Formula & Space group & System & Theory & Remark & Result & expt. \\
\hline
monoclinic VNbSi$_{4}$ (vanadium niobium silicide) & C2/m & - & PBEsol & doubtful: the average over energy may be far from the value at the Fermi level itself, and can even change the other way & DOS within ~0.2 eV of E$_{F}$ 0.355 states/eV per atom & - \\
rhombohedral ZnTlGaO$_{4}$ (zinc thallium gallium oxide) & R3m & at p = 3 GPa & PBEsol & - & relative volume variation -1.806 % & - \\
InAl3N4 & Pm & - & PBE & - & mean bond length between the In site and its 4 nearest neighbours 2.129 Å & - \\
trigonal SnSiC$_{2}$ & P3m1 & - & SevenNet-l3i5 (machine-learned potential) & without LO-TO splitting & maximum zone-center phonon frequency (no LO-TO splitting) 858 cm⁻¹ & - \\
rhombohedral Ta$_{2}$NbN$_{3}$ (tantalum niobium nitride) & R32 & (10-10)-plane biaxial strain: +1.6% & LDA & - & lowest optical-branch frequency at the BZ center (negative for an imaginary mode) 215.2 cm⁻¹ & - \\
tetragonal WMoO$_{6}$ (tungsten molybdenum oxide) & P4mm & (001)-plane biaxial strain: -0.75% & PBE & - & strain energy 1.982 meV/atom; ⟨σ$_{∥}$⟩ (tension positive) -2.764 GPa & - \\
monoclinic Mo$_{4}$Se$_{5}$Te$_{3}$ & Cm & - & PBE+D3(BJ) & - & heat of formation -0.51 eV atom⁻¹ & - \\
VNbO4 & Pmma & - & MACE-MPA-0 (machine-learned potential) & - & lowest optical-branch frequency at the BZ center (negative for an imaginary mode) -721.9 cm⁻¹ & - \\
rhombohedral YSc$_{3}$AlN$_{5}$ (yttrium scandium aluminum nitride) & R3m & - & r2SCAN & without LO-TO splitting & maximum zone-center phonon frequency (no LO-TO splitting) 688 cm⁻¹ & - \\
beta-silicon nitride & - & - & PBEsol & - & heat of formation -1.27 eV atom⁻¹ & formation enthalpy = -828 kJ/mol (powder, 298.15 K, fluorine combustion calorimetry) \\
orthorhombic TiMoN$_{2}$ (titanium molybdenum nitride) & Pmm2 & - & r2SCAN & doubtful & DOS within ~0.2 eV of E$_{F}$ 0.053 states/eV per atom & - \\
rhombohedral barium titanate & R3m & -0.5% [0001] uniaxial strain & PBE & doubtful & static k value 33.1 & unstrained BaTiO3 (trigonal, R3m): static permittivity = 500 (173 to 203 K, approximate, below 1e8 Hz) \\
orthorhombic intermetallic Mo$_{2}$Pt$_{3}$Pd & Pmm2 & - & r2SCAN & - & DOS within ~0.2 eV of E$_{F}$ 0.587 states/eV per atom & - \\
trigonal Hf$_{3}$LaPbLiO$_{9}$ & P3m1 & - & r2SCAN & - & calculated VBM–CBM gap 4.11 eV & - \\
defect chalcopyrite CdIn2Se4 & I-4 & - & PBEsol & - & average electron effective mass 0.10 m₀ & CdIn2Se4 (phase not stated): electron mass = 0.15 m_e \\
monoclinic WNbVSi$_{6}$ (tungsten niobium vanadium silicide) & P2 & -1.6% [001] uniaxial strain & PBE & - & volume per atom 13.6 Å^3/atom & - \\